1. AsCl3 in P212121: MACE-MPA-0+D3(BJ) (machine-learned potential) Hill-averaged shear modulus G_H 2.43 GPa, E_Hill 6.37 GPa, ν_VRH 0.310
2. ZrMoRu2N2 in P4mm, at 6 GPa: DFT-LDA relative volume change -2.232 %
3. orthorhombic BaF2 in Pnma: PBEsol+SOC calculated minimum direct band gap 6.649 eV; vs measured: BaF2 (Fm-3m): smallest direct gap = 11.0 eV (far-UV reflectance)
4. trigonal Se (elemental selenium) in P3_121: PET-OMat-S+D3(BJ) (machine-learned potential) average volume per atom 25.3 Å3/atom; vs measured: volume = 27.10 Å³/atom (diffraction)